Calculated properties

Calculations on trigonal RbIn$_{11}$P$_{12}$F$_{72}$ (P$\bar{3}$m1, trigonal) with r²SCAN yield a V/N of 15.0 Å³ per atom. With GGA-PBEsol, we obtain for orthorhombic Pt$_2$LuSi (Pnma, orthorhombic) a V/N of 16.5 Å³ per atom. Calculations on monoclinic Fe$_2$Sr$_2$LiN$_3$ (C2/c, monoclinic) with r²SCAN yield a V/N of 15.3 Å³ per atom. With r2SCAN+U, we obtain for NiCoO3 (P-1) a V/N of 9.1 Å³ per atom. Calculations on rhombohedral Sc$_4$SbTe$_3$ (R$\bar{3}$m, rhombohedral) with r2SCAN+rVV10 yield a V/N of 25.2 Å³ per atom. With r²SCAN, we obtain for orthorhombic Cu$_5$Pt$_2$Mn (Pbam, orthorhombic) a V/N of 12.9 Å³ per atom. Calculations on chalcopyrite GaAgSe$_2$ (I$\bar{4}$2d, tetragonal) with HSE06+D3 yield a V/N of 24.0 Å³ per atom. When it is measured, the volume is 24.26 Å³/atom (diffraction). With rev-vdW-DF2, we obtain for Y3C (P-3m1) a V/N of 24.9 Å³ per atom. With r2SCAN+rVV10, we obtain for trigonal HgBi$_8$Ge$_7$Se$_{20}$ (P3m1, trigonal) a V/N of 26.0 Å³ per atom. Calculations on tetragonal In$_8$PdCa$_2$ (P4/mmm, tetragonal) with BEEF-vdW yield a V/N of 26.2 Å³ per atom. With r2SCAN+rVV10, we obtain for rhombohedral InBa (R$\bar{3}$m, rhombohedral) a V/N of 45.1 Å³ per atom. Calculations on tetragonal Sn$_8$Fe$_7$ZnCu$_{16}$Se$_{32}$ (I$\bar{4}$2m, tetragonal) with r²SCAN yield a V/N of 23.0 Å³ per atom. Calculations on hexagonal AlNb$_3$C$_2$ (P6$_3$/mmc, hexagonal) with r²SCAN yield a V/N of 13.4 Å³ per atom. With r²SCAN, we obtain for Ba4NiRe2O12 (R3m) a V/N of 14.2 Å³ per atom. With r2SCANh, we obtain for CrSn7O16 (R-3) a V/N of 10.7 Å³ per atom. With r2SCAN+rVV10, we obtain for monoclinic ordered SiTe$_{0.75}$Se$_{0.25}$ (P2/c, monoclinic) a V/N of 23.8 Å³ per atom. Calculations on tetragonal ordered YIn$_{0.75}$Al$_{0.25}$As$_2$O$_8$ (I$\bar{4}$2m, tetragonal) with B3LYP yield a V/N of 12.8 Å³ per atom. Calculations on ZrCuSn (Pnma) with r²SCAN yield a V/N of 18.6 Å³ per atom. With r²SCAN, we obtain for MnCoGa (P-3m1) a V/N of 12.7 Å³ per atom. With r2SCAN0, we obtain for orthorhombic CoBe$_{31}$O$_{32}$ (Fmm2, orthorhombic) a V/N of 7.1 Å³ per atom. With r2SCAN+rVV10, we obtain for monoclinic Al$_7$Pt$_4$La$_3$ (C2/m, monoclinic) a V/N of 19.5 Å³ per atom. Calculations on cubic Pt (Fm$\bar{3}$m, cubic) with r2SCAN+rVV10 yield a V/N of 15.1 Å³ per atom. In experiments on Pt (Fm-3m), the volume is 15.08 Å³/atom (diffraction). With r²SCAN, we obtain for orthorhombic AuNiRb$_2$O$_4$ (Amm2, orthorhombic) a V/N of 20.7 Å³ per atom. With r2SCAN+rVV10, we obtain for CuZn2InSe4 (I-42m) a V/N of 23.3 Å³ per atom.